First-principles data

Calculations on Zn₂Cd₃S₃Te₂ (Cm) with DFT-PBEsol yield an average volume per atom of 25.7 Å^3/atom.
Calculations on BaSr2IrO6 (C2/m) with DFT-HSE06 yield an average volume per atom of 15.8 Å^3/atom.
Calculations on Sr2La3ScSn2O12 (R3) with DFT-HSE06 yield an average volume per atom of 14.7 Å^3/atom.
Calculations on Zn₂Mg₂TeSe₃ (Cm) with SevenNet-0 (machine-learned potential) yield an average volume per atom of 26.8 Å^3/atom.
Calculations on CrIr4Rh2Pd (P-4m2) with DFT-r2SCAN yield an average volume per atom of 14.0 Å^3/atom.
With rVV10, we obtain for Sn₃TaS₄Se₄ (Pm) an average volume per atom of 25.4 Å^3/atom.
With DFT-r2SCAN, we obtain for Au₄YLa₃Ge₄ (C2/m) an average volume per atom of 23.3 Å^3/atom.
With DFT-PBEsol, we obtain for Ga₆LaCa₂ (P6/mmm) an average volume per atom of 22.6 Å^3/atom.
With DFT-r2SCAN, we obtain for HfBaS₃ (R3̄c) an average volume per atom of 24.7 Å^3/atom.
With PET-MAD-S 1.6 (machine-learned potential), we obtain for Hg2ZnTe3 (I-4m2) an average volume per atom of 33.0 Å^3/atom.
Calculations on YLaSi₂ (Amm2) with MACE-MPA-0 (machine-learned potential) yield an average volume per atom of 23.8 Å^3/atom.
Calculations on Bi₂GaAlCd₂Te₂ (Pm) with DFT-PBEsol yield an average volume per atom of 32.8 Å^3/atom.
Calculations on Sr₂Li₄AsPH₂ (Amm2) with DFT-PBEsol yield an average volume per atom of 16.3 Å^3/atom.
With PET-OMat-S+D3(BJ) (machine-learned potential), we obtain for RhTeBr (P3m1) an average volume per atom of 24.2 Å^3/atom.
Calculations on Ni₂CoV₂Si₄ (I4mm) with DFT-PBEsol yield an average volume per atom of 13.1 Å^3/atom.
Calculations on SnGaAu₃ (P2₁/m) with DFT-r2SCAN yield an average volume per atom of 20.3 Å^3/atom.
Calculations on NiAs-type MgTe with WC yield an average volume per atom of 26.4 Å^3/atom. In the lab, MgTe (P63mc) shows a volume of 32.42 Å³/atom (diffraction).
With PET-MAD-S 1.6 (machine-learned potential), we obtain for MgK₂H₃F (Immm) an average volume per atom of 15.4 Å^3/atom.
Calculations on InAg₂Sr₂ (P4/mbm) with PET-MAD-S 1.6 (machine-learned potential) yield an average volume per atom of 29.0 Å^3/atom.
With DFT-r2SCAN, we obtain for LaSe₂ (P2₁/c) an average volume per atom of 26.4 Å^3/atom.
With DFT-PBEsol, we obtain for CaH₄O₂BrCl (Cm) an average volume per atom of 17.4 Å^3/atom.
With DFT-PBEsol, we obtain for AlPtW₂Mo₃Ti (Pm) an average volume per atom of 15.2 Å^3/atom.
With DFT-PBEsol, we obtain for Ag₂SrSeTe (P3m1) an average volume per atom of 25.9 Å^3/atom.
With SevenNet-l3i5 (machine-learned potential), we obtain for Ba2Y4Se3S3 (C2/m) an average volume per atom of 26.0 Å^3/atom.